Simulation summary

compound & space group & case & method & remark & result & experimental value \\
\hline
SnGeS2Se2 & - & sheet & MS2 & doubtful & electron affinity (EA) 5.7 eV & - \\
3R-molybdenum ditelluride & No. 160 & sheet, 2L & HSE06@PBE & - & computed band gap 1.5 eV & MoTe2 (P63/mmc): optical gap = 1.1 eV (nanostructure, 1 layer, absorption spectrum) \\
pre-perovskite PbTiO3 & I4/m & V substituting for Ti, 25% V & PBEsol+U & doubtful & computed largest E_g near the Fermi energy 1.932 eV & - \\
chalcopyrite CuTlSe2(110) & - & 8.3 Å thick layer & SCAN & doubtful: it includes the strain energy of another functional's geometry & surface energy 0.3 J m-2 & - \\
rock-salt niobium carbide & No. 225 & - & MACE-MPA-0 (machine-learned potential) & - & G_H 176.4 GPa; Young's modulus (Voigt–Reuss–Hill average) 450.1 GPa; elastic tensor component C11 663.6 GPa; elastic tensor component C12 170.2 GPa; elastic tensor component C44 140.6 GPa; ν_VRH 0.276 & shear modulus = 182 GPa, Young's modulus = 580 GPa, C11 = 620 GPa (rock salt, single crystal), C12 = 200 GPa (rock salt, single crystal), C44 = 150 GPa (rock salt, single crystal), Poisson's ratio = 0.22 (298 K) \\
PtPd3Ni2Si3 & No. 38 & neutral palladium monovacancy (VPd) (site 2 of 2), 36-atom supercell & DFT-PBEsol & - & avg. 1NN radial relaxation around the defect (+ outward, − inward) -0.017 angstrom; maximum host-atom displacement 0.215 angstrom & - \\
TiBrCl & P4/nmm & (100) surface, 11.0 Å film & WC & - & electron affinity (EA) 3.7 eV & - \\
W3MoS6Se2 & Cm & sheet, 1 layer & hybrid DFT (HSE06) & doubtful & electron affinity (EA) 3.9 eV & - \\
In3Se2S & No. 8 & sheet, 1 ML & PBE+D3(BJ) & - & mean distance to the closest neighbouring atom 2.594 angstrom; thickness between the outermost atoms 5.436 angstrom; unit-cell edge length a 3.966 angstrom; unit-cell edge length b 20.56 angstrom & - \\
nisbite (nickel diantimonide) & - & (010) surface plane, 15.9 Å thick layer & DFT (LDA) & - & density of states within about 0.2 eV of the Fermi energy 0.482 states/eV per atom & - \\
CuTiSn(10-10) & No. 186 & 15.3 Å thick layer & PET-OMat-S (machine-learned potential) & - & surface energy 1.4 J m-2 & - \\
gallium nitride & - & (001) film, thickness ≈ 8 Å, Al substituted for the outermost Ga & HSE06@PBE & - & computed direct gap E_g,dir 3.679 eV & - \\
ordered ZnSe0.75S0.25 & No. 215 & - & DFT-PBEsol & - & average electronic part of the relative permittivity 7.108; zero-frequency electronic refractive index (directional average) 2.666; optical birefringence (extraordinary minus ordinary) 0.000 & - \\
HfZrGe2Si2N8 & Pm & - & PBE0@PBE & - & computed band gap 3.9 eV & - \\
ordered AlP0.5As0.5 & No. 26 & - & DFT (r2SCAN) & - & E_form -0.7 eV/atom & - \\
LaLuSi2O7 & No. 5 & - & DFT-PBEsol & - & unit-cell edge length a 7.024 angstrom; unit-cell edge length b 9.030 angstrom; unit-cell parameter c 4.725 angstrom; lattice angle β of the conventional cell 100.8 ° & - \\
titanium(III) oxide(0001) & No. 167 & 6.9 Å thick layer & DFT (LDA) & - & density of states within about 0.2 eV of the Fermi energy 1.161 states/eV per atom & - \\
cubic strontium hafnate & - & - & DFT-PBE & - & computed band gap 3.7 eV & band gap = 6.1 eV (cubic perovskite) \\
cubic Laves phase Au2Bi & - & neutral gold on the bismuth site (AuBi), in the bismuth-rich limit, using a cell of 24 atoms & DFT-PBEsol & doubtful & ΔE_f 1.1 eV & - \\
Ge3SiO8 & Immm & neutral O vacancy (site 3 of 3), 36-atom cell & DFT (r2SCAN) & - & computed largest E_g near the Fermi energy 2.225 eV; computed energy gap between occupied and unoccupied states 2.225 eV & - \\
Ba3TaTi2O9 & No. 123 & - & DFT-PBEsol & - & density of states within about 0.4 eV of the Fermi energy 0.192 states/eV per atom & - \\
InAlGa2O6 & No. 146 & - & DFT-PBE & doubtful: it includes the strain energy of another functional's geometry & E_form -2.0 eV/atom & - \\
aluminum tantalate(001) & No. 13 & 9.9 Å thick layer & DFT-PBE & - & surface energy 1.4 J m-2 & - \\
low cristobalite (silica) & - & neutral interstitial copper atom (Cu_i), in the oxygen-rich limit, using a cell of 24 atoms & SevenNet-l3i5 (machine-learned potential) & - & ΔE_f 3.6 eV & - \\